Ti2Al2GeO9 (C2/c)
functional: r2SCAN meta-GGA
average volume per atom: 9.6 Å^3/atom

Mg2CaLi3C3P3 (P-3m1)
functional: GGA-PBEsol
average volume per atom: 16.3 Å^3/atom

PtTe5 (P-3m1)
functional: r2SCAN+D4
average volume per atom: 29.0 Å^3/atom

Sn2Mn2LaSr (P4mm)
functional: r2SCAN meta-GGA
average volume per atom: 27.2 Å^3/atom

AlNd3Se6 (Cmc21)
functional: HSEsol
average volume per atom: 27.2 Å^3/atom

CrB3 (R-3m)
functional: r2SCAN meta-GGA
average volume per atom: 7.4 Å^3/atom

Cu2GeTe2S (Imm2)
functional: r2SCAN meta-GGA
average volume per atom: 23.8 Å^3/atom

AlAuS2 (I-42d)
functional: r2SCAN meta-GGA
average volume per atom: 20.8 Å^3/atom

In27Rb8Sb19 (R3m)
functional: r2SCAN+rVV10
average volume per atom: 33.6 Å^3/atom

BeZn2Se3 (Imm2)
functional: r2SCAN+rVV10
average volume per atom: 20.5 Å^3/atom

Mn2FeAg2 (P4/nmm)
functional: r2SCAN meta-GGA
average volume per atom: 15.1 Å^3/atom

Ga2Cd2TlKRb4Se8 (P21)
functional: r2SCAN meta-GGA
average volume per atom: 32.1 Å^3/atom

Pt3BaGe2 (P6/mmm)
functional: r2SCAN meta-GGA
average volume per atom: 19.7 Å^3/atom

RaSrCu4O8 (Pmmm)
functional: HSE06 hybrid DFT
average volume per atom: 15.4 Å^3/atom

SnBiLiS4 (P4/nnc)
functional: r2SCAN+rVV10
average volume per atom: 24.1 Å^3/atom

SrLaAgTe3 (Pnma)
functional: r2SCAN+rVV10
average volume per atom: 32.7 Å^3/atom

CuRhMg4 (P4/mcc)
functional: r2SCAN meta-GGA
average volume per atom: 18.3 Å^3/atom

SnAl2ZnN4 (I-4)
functional: r2SCANh
average volume per atom: 11.7 Å^3/atom

Zn2Pt3O8 (C2/m)
functional: r2SCAN meta-GGA
average volume per atom: 11.6 Å^3/atom

Al2MgSiN4 (Pc)
functional: r2SCAN meta-GGA
average volume per atom: 10.5 Å^3/atom

AlLiK4O4 (Pbca)
functional: r2SCAN meta-GGA
average volume per atom: 16.4 Å^3/atom

Mn2GaGe2N5 (C222)
functional: r2SCAN meta-GGA
average volume per atom: 11.6 Å^3/atom

In4ZnHgIr2 (P42/m)
functional: HSE06 hybrid DFT
average volume per atom: 21.7 Å^3/atom

Zn2Ru3NiTa2 (Pn-3m)
functional: r2SCAN meta-GGA
average volume per atom: 14.2 Å^3/atom

osmium diantimonide (Pnnm)
functional: r2SCAN+rVV10
average volume per atom: 21.4 Å^3/atom
experiment: volume 21.24 Å³/atom (298 K, diffraction)

cubic perovskite lead zirconium oxide
functional: r2SCANh
average volume per atom: 14.3 Å^3/atom
experiment: PbZrO3 (Pbam): volume 14.25 Å³/atom (300 K, diffraction)

Ga12HgCs4Sb6P4 (R-3)
functional: r2SCAN meta-GGA
average volume per atom: 26.4 Å^3/atom

triiron nitride (I41/amd)
functional: r2SCAN meta-GGA
average volume per atom: 11.4 Å^3/atom
experiment: Fe3N (P6322): volume 10.58 Å³/atom (diffraction)

potassium trichlorocadmate (Pnma)
functional: r2SCAN+rVV10
average volume per atom: 25.8 Å^3/atom

BeNi2 (I4/mmm)
functional: r2SCAN meta-GGA
average volume per atom: 9.2 Å^3/atom

ordered Mg0.5Hg0.5Sb (P21/c)
functional: r2SCAN+rVV10
average volume per atom: 28.5 Å^3/atom

Be2YbP2 (P-3m1)
functional: r2SCAN+rVV10
average volume per atom: 15.3 Å^3/atom